Calculated properties

Na2AgAl3O6 (C2/m, No. 12), ordered C2/m structure with 56% unlike-atom pairs by r2SCAN+D3(BJ) => formation energy per atom -2.57 eV atom⁻¹
TlGaS2 (P3m1, No. 156) by PBE+D3(BJ) (remark: doubtful: the gap is so narrow that the bands may be inverted) => reciprocal of the direction-averaged inverse hole effective mass 0.114 m₀
Ni2GeSi (P21/m), on the lattice of Pt2GeSi by DFT-PBE => DOS near EF (about ±0.2 eV) 0.403 states/eV per atom
LaFe3B4O12 (R32, No. 155) by PBEsol+U (remark: not the ground state) => maximum spin magnetic moment on a single atom 4.253 Bohr magnetons
HfAl (P4/mmm) by MACE-MPA-0 (machine-learned potential) => mean atomic volume 18.6 Å3/atom
Cs2SiF6 (Fm-3m) by PET-MAD-S 1.6 (machine-learned potential) => mean atomic volume 19.5 Å3/atom; vs measured: volume = 19.52 Å³/atom (diffraction)
BaCaLuAsO6 (P4/nmm, No. 129) by PBE+D3(BJ) (remark: doubtful: it includes the strain energy of another functional's geometry) => energy per atom referenced to the F-43m atomic arrangement -13.23 meV atom⁻¹
Ga2AlBAs4 (Pm, No. 6), +1.5% axial strain along [100] at fixed cross-section by revPBE+D3(BJ) => electron effective mass m* 0.19 m₀
InGa5As6 (Cm, No. 8) by DFT-PBEsol => formation energy per atom -0.27 eV atom⁻¹
3R-NbS2 (R3m) by PBE+rVV10L => DOS near EF (about ±0.2 eV) 0.875 states/eV per atom, Fermi velocity averaged over the Fermi surface 2.334 10⁵ m/s
BaCuSnTe4 (I-4) by PET-OMat-S (machine-learned potential) => lowest optical phonon frequency at Γ (imaginary shown as negative) -42.08 cm-1
NbZrSi2O8 (Amm2, No. 38), 1.5 GPa by DFT-PBEsol => mean atomic volume 10.7 Å3/atom
wurtzite MgO (P63mc, No. 186), (11-20) in-plane biaxial strain of +3%, no out-of-plane cell relaxation by MACE-MPA-0 (machine-learned potential) => lowest optical phonon frequency at Γ (imaginary shown as negative) 167.0 cm-1
ordered Ba0.5Sr0.5HfO3 (Pmm2, No. 25) by MACE-MPA-0 (machine-learned potential) => lowest optical phonon frequency at Γ (imaginary shown as negative) 19.15 cm-1
ordered Ga0.5Al0.5N (Pm, No. 6) by DFT-PBEsol => electron effective mass m* 0.25 m₀
SnGeS2 (Pmn21) by HSEsol => theoretical direct band gap 1.566 eV
Mg2CoB2O6 (Pnnm, No. 58) by PBE+U => formation energy per atom -2.72 eV atom⁻¹
ReSSe (R3m, No. 160) by DFT (LDA) => DOS near EF (about ±0.2 eV) 0.661 states/eV per atom, Fermi velocity averaged over the Fermi surface 3.624 10⁵ m/s
GeSi2C2Sn (P3m1) by DFT-PBE => DOS near EF (about ±0.2 eV) 0.128 states/eV per atom
ordered CaHf0.5Zr0.5O3 (P4/mmm, No. 123) by HSE06@PBE => theoretical direct band gap 5.764 eV
YInAl2O6 (P-3m1, No. 164) by DFT-r2SCAN => electron effective mass m* 0.44 m₀
ZnGePAs (I212121, No. 24), uniaxial strain ∥ [010]: +2% by DFT-PBE => lattice constant a 5.563 angstrom, b-axis length 5.756 angstrom, c lattice constant 11.05 angstrom, volumetric mass density 4.577 g/cm^3, nearest-neighbor distance averaged over all atoms 2.410 angstrom, smallest first-neighbour distance of germanium 2.384 angstrom
SnSiO4 (I41md), +1% uniaxial strain along [001], other dimensions held by PBE+D3(BJ) => theoretical energy band gap 1.75 eV
BaNi2PAs (I4mm, No. 107), under biaxial strain of +1% in the (001) plane by DFT-PBEsol => ε⊥ (normal to the (001) plane) -1.308 %